First-principles data

[MS2] antiperovskite Mn3HgN (remark: not the ground state): volume per atom = 13.0 Å³ per atom
[BLYP] AuGeAs2 [C2/m], at p = 5 GPa: volume per atom = 21.2 Å³ per atom
[PBEsol] LaAgCdSb2 [P3m1]: volume per atom = 27.5 Å³ per atom
[r²SCAN+SOC] Ca2AgZn [P4/mmm]: volume per atom = 24.7 Å³ per atom
[PBEsol] Li2AgPS4 [I-42m]: volume per atom = 19.4 Å³ per atom
[PET-OMAD-S (machine-learned potential)] ZnSn [P-6m2]: volume per atom = 21.4 Å³ per atom
[PBEsol] CrCuTe4 [P2/m]: volume per atom = 24.6 Å³ per atom
[BEEF-vdW] Co2IrZn [P4/mmm]: volume per atom = 12.9 Å³ per atom
[mBEEF] Cs2MoOBr5 [I4mm]: volume per atom = 36.6 Å³ per atom
[PBEsol] CaTiGa [P4/nmm]: volume per atom = 22.4 Å³ per atom
[PBEsol+D3] α-cadmium diphosphide, under uniaxial strain of -1.5% in the [010] direction: volume per atom = 22.1 Å³ per atom; vs measured: unstrained CdP2 (Pna21): volume 23.07 Å³/atom (diffraction)
[r2SCAN] BaMg2Sb2 [P-3m1]: volume per atom = 32.6 Å³ per atom; vs measured: volume 31.92 Å³/atom (diffraction)
[r²SCAN+D3(BJ)] carbon diselenide [C2/c]: volume per atom = 29.5 Å³ per atom
[r2SCAN] CrNiP [P-62m]: volume per atom = 11.9 Å³ per atom
[r2SCAN] Mn3HgTe4 [R3m] (remark: not the ground state): volume per atom = 33.1 Å³ per atom
[PET-OMat-S (machine-learned potential)] Au2Ga2SeTe3 [C2]: volume per atom = 29.8 Å³ per atom
[LDA] FeSi [Pm-3m], +3% biaxial strain in the (001) plane: volume per atom = 10.5 Å³ per atom
[r2SCAN] SrPd2SiSb [I4mm]: volume per atom = 20.9 Å³ per atom
[r2SCAN] Al2Ga2SbAs3 [Pmm2]: volume per atom = 24.3 Å³ per atom
[PBEsol] InAl3N2As2 [Cm]: volume per atom = 16.6 Å³ per atom
[GFN1-xTB (tight binding)] zinc-blende aluminum arsenide, at p = 3 GPa: volume per atom = 20.9 Å³ per atom; vs measured: AlAs (F-43m) at ambient pressure: volume 22.67 Å³/atom (diffraction)
[r2SCAN] calcium peroxide [I4_1/amd]: volume per atom = 16.9 Å³ per atom
[GFN1-xTB (tight binding)] In7P2As3Sb2 [R3m]: volume per atom = 29.3 Å³ per atom
[HSE06] NiSnSb [F-43m]: volume per atom = 20.6 Å³ per atom
[PET-OMAD-S (machine-learned potential)] AgGaTe2 [I-42d]: volume per atom = 30.0 Å³ per atom; vs measured: volume 29.51 Å³/atom (diffraction)
[MS-B86bl] Y6AlGaC2 [Fm-3m]: volume per atom = 23.4 Å³ per atom
[PBEsol] PdB [P-3m1]: volume per atom = 10.8 Å³ per atom
[r2SCAN] InGa4AlNP5 [Cm]: volume per atom = 19.4 Å³ per atom
[PBEsol] In2Ga2NSb3 [P3m1]: volume per atom = 26.4 Å³ per atom
[PBEsol] AgIn2 [P6_3/mmc]: volume per atom = 21.8 Å³ per atom; vs measured: AgIn2 (I4/mcm): volume 22.17 Å³/atom (diffraction)
[r²SCAN+SOC] rock-salt SrO [Fm-3m]: volume per atom = 17.2 Å³ per atom; vs measured: volume 17.18 Å³/atom (diffraction)
[HSE06] SrAg5 [P6/mmm]: volume per atom = 22.3 Å³ per atom; vs measured: volume 21.47 Å³/atom (diffraction)